Calculated properties

Task: estimate the DFT (PBEsol) result for W₃GeSi₅ in #8 (+1.2% biaxial strain in the (001) plane).
Answer: N(E) within ~0.2 eV of EF 0.123 states/eV per atom, elastic strain energy 6.086 meV per atom and avg. in-plane stress (+ = tension) 5.930 GPa

Task: estimate the revPBE result for SrZrNi₄P₄ (strontium zirconium nickel phosphide) in #12 (at 3 GPa).
Answer: N(E) within ~0.2 eV of EF 0.323 states/eV per atom

Q: What does r2SCAN meta-GGA give for intermetallic MoRh in #166?
A: The N(E) within ~0.2 eV of EF is 0.857 states/eV per atom and the ⟨vF⟩ is 6.288 10⁵ m/s.

Task: estimate the DFT (PBE) result for TaZrSi₂ (tantalum zirconium silicide) in #26 (on the lattice of HfZrSi2).
Answer: N(E) within ~0.2 eV of EF 0.474 states/eV per atom

Q: What does DFT (PBE) give for cubic perovskite BaMoO₃ (at 20 GPa)?
A: The N(E) within ~0.2 eV of EF is 0.341 states/eV per atom.

Q: What does DFT (PBE) give for intermetallic CoNiCu in #156?
A: The N(E) within ~0.2 eV of EF is 1.111 states/eV per atom, the ⟨vF⟩ is 2.968 10⁵ m/s, the spin polarization near the Fermi level is -68.27 % and the highest spin moment of any atom is 1.695 Bohr magnetons.

Task: estimate the r2SCAN meta-GGA result for IrCoNiAl in F-43m.
Answer: N(E) within ~0.2 eV of EF 0.455 states/eV per atom, ⟨vF⟩ 3.822 10⁵ m/s, spin polarization near the Fermi level -32.48 % and highest spin moment of any atom 1.681 Bohr magnetons

Task: estimate the DFT (PBEsol) result for a sheet of tungsten ditelluride (WTe₂).
Answer: N(E) within ~0.2 eV of EF 0.165 states/eV per atom

Q: What does DFT (PBE) give for hcp Ru in P63/mmc?
A: The N(E) within ~0.2 eV of EF is 0.812 states/eV per atom and the ⟨vF⟩ is 6.711 10⁵ m/s.

Q: What does DFT (PBEsol) give for intermetallic Ni₂AuIn₃ in #65?
A: The N(E) within ~0.2 eV of EF is 0.505 states/eV per atom.

Q: What does DFT (PBE) give for ordered PtGe₀.₂₅Si₀.₇₅ in #160?
A: The N(E) within ~0.2 eV of EF is 0.234 states/eV per atom.

Task: estimate the DFT (PBE) result for chromium monoboride (CrB) in #63.
Answer: N(E) within ~0.2 eV of EF 0.661 states/eV per atom and ⟨vF⟩ 3.403 10⁵ m/s

Q: What does LAK give for W2O3Te3 in Cmm2 (at 4 GPa) (remark: doubtful)?
A: The N(E) within ~0.2 eV of EF is 0.103 states/eV per atom.

Task: estimate the DFT (PBEsol) result for Sc₂ZrAs₂Se₂ in #47 (+4.5% biaxial strain in the (010) plane, other dimensions held).
Answer: N(E) within ~0.2 eV of EF 0.459 states/eV per atom, elastic strain energy 57.19 meV per atom and avg. in-plane stress (+ = tension) 8.266 GPa

Task: estimate the AM05 result for ordered HgS₀.₂Te₀.₈ in #139.
Answer: N(E) within ~0.2 eV of EF 0.485 states/eV per atom, GH 25.98 GPa, polycrystalline Young's modulus (Hill) 69.63 GPa, elastic modulus C33 124.3 GPa, elastic modulus C44 16.81 GPa and shear sound speed (polycrystalline) 1.601 km/s

Task: estimate the DFT (PBEsol) result for intermetallic Li₂AgAl in #216.
Answer: N(E) within ~0.2 eV of EF 0.321 states/eV per atom, ⟨vF⟩ 9.952 10⁵ m/s, GH 30.63 GPa, polycrystalline Young's modulus (Hill) 77.64 GPa, elastic modulus C11 73.88 GPa and elastic modulus C12 46.55 GPa

Q: What does r2SCAN meta-GGA give for intermetallic NiAl₇ in #12 (-2.25% biaxial strain in the (001) plane, other dimensions held) (remark: doubtful: the k-mesh, or the interpolation on it, may be too coarse)?
A: The N(E) within ~0.2 eV of EF is 0.369 states/eV per atom.

Task: estimate the DFT (PBEsol) result for Ag₄InGe (silver indium germanide) in #187.
Answer: N(E) within ~0.2 eV of EF 0.338 states/eV per atom

Task: estimate the revPBE result for WMnO₄ (tungsten manganese oxide) in #65.
Answer: N(E) within ~0.2 eV of EF 0.283 states/eV per atom, spin polarization near the Fermi level 50.92 % and highest spin moment of any atom 3.838 Bohr magnetons
When WMnO4 (wolframite, monoclinic P2/c) is measured, the ordered moment is 4.5 μB (for Mn, 9 K, neutron diffraction).

Task: estimate the DFT-LDA result for WMoGe2Si2 in Amm2 (+3% biaxial strain in the (001) plane) (remark: doubtful).
Answer: N(E) within ~0.2 eV of EF 0.135 states/eV per atom

Q: What does DFT-LDA give for MoReS₄ (molybdenum rhenium sulfide) in #187 (at 2 GPa)?
A: The N(E) within ~0.2 eV of EF is 0.512 states/eV per atom.

Task: estimate the r2SCAN meta-GGA result for β-brass (CuZn) in Pm-3m.
Answer: N(E) within ~0.2 eV of EF 0.231 states/eV per atom and ⟨vF⟩ 14.27 10⁵ m/s

Q: What does WC give for CuVSSe in Pmm2?
A: The N(E) within ~0.2 eV of EF is 0.397 states/eV per atom, the ⟨vF⟩ is 2.552 10⁵ m/s, the spin polarization near the Fermi level is 99.57 % and the highest spin moment of any atom is 1.762 Bohr magnetons.

Q: What does SCAN give for SnSi₂Ge₃ in #156 (+0.8% uniaxial strain along [1-100])?
A: The N(E) within ~0.2 eV of EF is 0.024 states/eV per atom.